rutile VO2
functional: LDA
magnetic moment: 0.29 μ_B/atom

trigonal ordered Ga0.5In0.5N [P3m1], point defect N_i^0, supercell of 36 atoms
functional: LDA
total spin moment per cell: 1.074 μ_B
largest atomic spin magnetic moment: 0.424 μ_B

PtPdSi2 [Pmc21], (010) surface, 6.1 Å film
functional: LDA
remark: doubtful: it includes the strain energy of another functional's geometry
specific surface energy: 2.44 J m-2

Ti4CoIr3Sb4 [P-43m]
functional: r2SCAN
formation energy: -0.88 eV atom⁻¹

monoclinic MoW2Ge2Si4 [Cm], point defect Al_Ge (next to 1 Mo, 5 Si and 4 W), 1 out of 6
functional: PBE
length of lattice vector a: 12.65 Å
lattice parameter b: 3.258 Å
length of lattice vector c: 8.029 Å
⟨d⟩ from the doped site to its 10 NNs: 2.681 Å
relative change in mean atomic volume: -0.094 %

monoclinic As2Se3 [P21/c], atomically thin sheet, 3-layer-thick film
functional: HSE06
calculated lowest direct bandgap: 1.853 eV
experimental value: bulk As2Se3 (phase not stated): smallest direct gap 2.2 eV (single crystal, optical absorption and photoconduction)

monoclinic ordered W0.8Mo0.2(1 1 0) [C2/m], film 12.7 angstroms in thickness
functional: optB88-vdW
remark: doubtful: it includes the strain energy of another functional's geometry
specific surface energy: 3.67 J m-2

trigonal Al2GaSrSi [P-3m1], point defect Sn_Ga, 1 out of 8
functional: PBE
substitutional energy: -0.06 eV

BiSb5Se6Te3, atomically thin sheet
functional: PBE
remark: doubtful: the cell and its end members may not have kept one structure
mixing energy relative to isostructural Bi2Se2Te and Sb2Se2Te sheets: -0.479 meV atom⁻¹

TiTaAgAl3 [Amm2]
functional: PBE
mean density of states in a window of roughly ±0.2 eV centred on EF: 0.471 states/eV per atom

trigonal ordered Mg0.5Cd0.5Te [P3m1]
functional: PBE
length of lattice vector a: 4.643 Å
length of lattice vector c: 7.577 Å
crystal density: 4.601 g/cm^3
mean distance to the closest neighbouring atom: 2.833 Å
mean Te–neighbor distance (4 nearest neighbors): 2.843 Å

orthorhombic ordered PbZr0.5Ti0.5O3 [Amm2]
functional: LDA
remark: doubtful
conduction-band effective mass: 0.94 m_e

SnGe5 [P3m1], neutral Sn-on-Ge antisite (site 2 of 5), 24-atom cell, Ge-rich
functional: PBE
defect formation enthalpy ΔHf: -0.09 eV

AlGa2PAs2 [Imm2], (100) surface, 8.0 Å film
functional: revPBE
remark: doubtful: it includes the strain energy of another functional's geometry
specific surface energy: 0.57 J m-2

TaNb2Co8Ni [Pmm2]
functional: PBE
largest atomic spin magnetic moment: 0.648 μ_B

AuGaSTe [R3m]
functional: PBE
length of lattice vector a: 4.240 Å
length of lattice vector c: 20.67 Å
crystal density: 6.600 g/cm^3
mean distance to the closest neighbouring atom: 2.432 Å
shortest interatomic distance: 2.269 Å

Fe [Fm-3m], neutral Fe vacancy, 27-atom cell
functional: PBEsol
remark: doubtful
average outward relaxation of the first-neighbor shell around the defect: 0.014 Å
maximum host-atom displacement: 0.018 Å

orthorhombic ordered Hf0.5Zr0.5Sn0.5Ge0.5O4 [Pmmm]
functional: PBEsol
average volume per atom: 11.8 Å3/atom

hexagonal CoBaO3
functional: PBEsol
average volume per atom: 12.8 Å3/atom
experimental value: CoBaO3 (P-6m2): volume 13.11 Å³/atom (diffraction)

orthorhombic ordered NiGe0.5Si0.5 [Pmm2]
functional: PET-OMat-S (machine-learned potential)
average volume per atom: 12.4 Å3/atom

orthorhombic Ta2O5 [Pmmn]
functional: LDA
remark: doubtful: it includes the strain energy of another functional's geometry
formation energy: -3.21 eV atom⁻¹
experimental value: Ta2O5 (phase not stated): formation enthalpy -489 kcal/mol (298 K)

trigonal Ta2HfO6(11-20) [P-3m1], film 5.4 angstroms in thickness
functional: PBE
remark: doubtful: it includes the strain energy of another functional's geometry
specific surface energy: 1.28 J m-2

monoclinic Cu5Co [P2/m]
functional: PBEsol
magnetic moment: 0.22 μ_B/atom

monoclinic Ge2Sc2Se2Te3(0 1 0) [Cm], film 8.5 angstroms in thickness
functional: PBEsol
specific surface energy: 0.29 J m-2